DFT results

Q: What does r²SCAN give for BaIrGa2 (P63/mmc)?
A: The unit-cell edge length a is 4.297 Å, the unit cell dimension c is 11.85 Å, the density is 8.221 g/cm^3, the ⟨d_NN⟩ is 2.771 Å and the minimum interatomic distance is 2.548 Å.

Task: estimate the MACE-MPA-0 (machine-learned potential) result for trigonal Ti₂AgCu₃ (P3m1).
Answer: ΔH_f 0.11 eV atom⁻¹

Q: What does HSE06 give for orthorhombic rubidium iodate (Pmn2₁)?
A: The calculated largest energy gap near the Fermi level is 4.115 eV and the calculated energy separation between the highest filled and lowest empty states is 4.115 eV.
Experiment gives RbIO3 (R3m) a band gap of 4.0 eV (powder).

Q: What does r²SCAN give for Zr substituting for Ni in wolframite-type NiMoO4 (P2/c) (1 in 4) (remark: not the ground state)?
A: The total spin magnetic moment of the cell is 4 μB and the maximum local spin moment is 1.592 μB.

Q: What does PBEsol give for a (001)-cut slab of hafnium monosilicide (thickness: approx. 8 Å)?
A: The near-Fermi-level density of states (DOS, window half-width ≈ 0.2 eV) is 0.795 states/eV per atom.

Task: estimate the r2SCAN+SOC result for a substitutional indium impurity at the titanium site in 1T-titanium ditelluride (P3̄m1) (1 in every 9 substituted) (remark: doubtful: it includes the strain energy of another functional's geometry).
Answer: substitutional energy 2.20 eV

Q: What does HSE06 give for monoclinic AuAlGeSe₄ (C2) (remark: doubtful)?
A: The reciprocal of the direction-averaged inverse hole effective mass is 1.249 m_0.

Task: estimate the DSH result for a substitutional arsenic impurity at the oxygen site (site 1 of 2) in monoclinic tritin tetroxide (P2₁/c) (1 in every 16 substituted) (remark: doubtful: the moment doesn't fit the electron count, so bands are partly filled on this k-mesh).
Answer: calculated largest energy gap near the Fermi level 1.001 eV, calculated energy separation between the highest filled and lowest empty states 0.000 eV, total spin magnetic moment of the cell 0.750 μB and maximum local spin moment 0.150 μB
Experiment gives Sn3O4 (P21/c) a band gap of 2.61 eV (nanostructure, diffuse reflectance).

Task: estimate the PBEsol result for a substitutional manganese impurity at the nickel site in orthorhombic YNiIn₂ (Cmcm) (1 in every 8 substituted).
Answer: near-Fermi-level density of states (DOS, window half-width ≈ 0.4 eV) 0.532 states/eV per atom, near-E_F spin polarization -11.96 %, total spin magnetic moment of the cell 2.892 μB and maximum local spin moment 3.111 μB

Task: estimate the r2SCAN+SOC result for trigonal La₃ZnIn₂ (P3̄m1) (remark: doubtful: it includes the strain energy of another functional's geometry).
Answer: ΔH_f -0.53 eV atom⁻¹

Task: estimate the rev-vdW-DF2 result for a substitutional antimony impurity at the selenium site (next to 3 Mo) in orthorhombic NbMo₃S₄Se₄ (Pmm2) (1 in every 8 substituted).
Answer: near-Fermi-level density of states (DOS, window half-width ≈ 0.4 eV) 0.491 states/eV per atom

Q: What does PBEsol give for a neutral O vacancy (site 2 of 4) in W2ReO9 (Cmmm) (24-atom cell)?
A: The near-Fermi-level density of states (DOS, window half-width ≈ 0.4 eV) is 0.331 states/eV per atom.

Q: What does PET-OMat-S (machine-learned potential) give for a neutral N-on-As antisite in In3GaN2As2 (Amm2) (32-atom cell, from the pure elements)?
A: The defect formation energy is 0.46 eV.

Task: estimate the PBEsol result for a substitutional gold impurity at the magnesium site (site 2 of 3) in rhombohedral Mg₃MoO₆ (R3) (doped with 4.76% gold).
Answer: total spin magnetic moment of the cell 1 μB and maximum local spin moment 0.386 μB

Task: estimate the PBEsol result for Y4BSe3 (Cmmm).
Answer: mean atomic volume 22.2 Å³ per atom

Task: estimate the HSE06 result for the (100) surface of CaZn2GaAl (I-4m2) (4.1 Å film).
Answer: calculated E_g 0.00 eV

Q: What does r²SCAN give for a substitutional gold atom in hexagonal-diamond germanium (1 in every 48 substituted)?
A: The substitutional energy is 1.22 eV.

Task: estimate the PBEsol result for V substituting for Ta in TaPd (P4/nmm) (1 in 16).
Answer: near-Fermi-level density of states (DOS, window half-width ≈ 0.4 eV) 0.641 states/eV per atom

Q: What does r2SCAN+D3(BJ)-ATM give for the (010) surface of RuAgO4 (P-1) (4.8 Å film) (remark: doubtful: it includes the strain energy of another functional's geometry)?
A: The surface energy per unit area is 0.52 J/m^2.

Q: What does HSE06 give for the (112̄0) facet of rhombohedral Ba₄N₂HBr (R3̄m) (film thickness 8.0 Å)?
A: The E_vac − E_VBM is 2.66 eV.

Task: estimate the HSE12s+SOC result for a free-standing 2D crystal of monoclinic ScTeSe₄ (C2/m) (2 monolayers).
Answer: near-Fermi-level density of states (DOS, window half-width ≈ 0.2 eV) 0.405 states/eV per atom

Task: estimate the PBEsol result for a substitutional indium impurity at the scandium site (site 2 of 3) in orthorhombic Sc₃Se₂ (Pnma) (1 in every 24 substituted).
Answer: near-Fermi-level density of states (DOS, window half-width ≈ 0.4 eV) 0.648 states/eV per atom

Task: estimate the PBEsol+DMFT result for a substitutional tantalum impurity at the lithium site in hexagonal lithium niobite (P6₃/mmc) (1 in every 8 substituted).
Answer: max. long-lived d moment (PM state) 0.092 μB and max. d-shell μ_inst 1.534 μB

Task: estimate the LDA result for a substitutional palladium impurity at the mercury site in cinnabar (mercuric sulfide) (P3₂21) (1 in every 12 substituted) (remark: doubtful: it includes the strain energy of another functional's geometry).
Answer: substitutional energy 0.50 eV